First-principles data

Task: estimate the optB86b-vdW result for CoGa₃ [P4₂/mnm].
Answer: volume 15.6 Å³ per atom
In the lab, CoGa3 (P42/mnm) shows a volume of 15.33 Å³/atom (diffraction).

Task: estimate the rev-vdW-DF2 result for K₃Ta₂AsSe₁₁ [Cc].
Answer: volume 27.6 Å³ per atom
In experiments on it, the volume is 27.78 Å³/atom (diffraction).

Task: estimate the r2SCAN0 result for griceite (lithium fluoride).
Answer: volume 7.8 Å³ per atom
Experimentally, LiF (Fm-3m) has a volume of 8.17 Å³/atom (diffraction).

Task: estimate the rVV10 result for BaHgSe2 [Pmc21].
Answer: volume 32.2 Å³ per atom
Experiment gives it a volume of 30.76 Å³/atom (153 K, diffraction).

Task: estimate the r2SCAN+rVV10 result for NaVSi2O6 [C2/c].
Answer: volume 10.6 Å³ per atom
Experiment gives NaVSi2O6 (C2/c) a volume of 10.70 Å³/atom (diffraction).

Task: estimate the HSE result for chalcopyrite cadmium silicon arsenide.
Answer: volume 24.0 Å³ per atom

Q: What does GGA-PBEsol give for delafossite CuAlO2 [R-3m]?
A: The volume is 9.9 Å³ per atom.
Measurements on it find a volume of 10.04 Å³/atom (diffraction).

Q: What does HSE give for Bi2Mo2O9 [P21/c]?
A: The volume is 15.1 Å³ per atom.
Measurements on it find a volume of 14.81 Å³/atom (diffraction).

Q: What does vdW-DF2 give for AlB2-type terbium diboride?
A: The volume is 12.8 Å³ per atom.
As measured, it has a volume of 12.20 Å³/atom (diffraction).

Q: What does BEEF-vdW give for beta-silicon carbide?
A: The volume is 10.4 Å³ per atom.
Experiment gives it a volume of 10.35 Å³/atom (diffraction).

Q: What does HSEsol give for antifluorite diberyllium boride?
A: The volume is 7.8 Å³ per atom.
In experiments on it, the volume is 8.49 Å³/atom (diffraction).

Q: What does rVV10 give for Sc₅Ga₃ [P6₃/mcm]?
A: The volume is 21.1 Å³ per atom.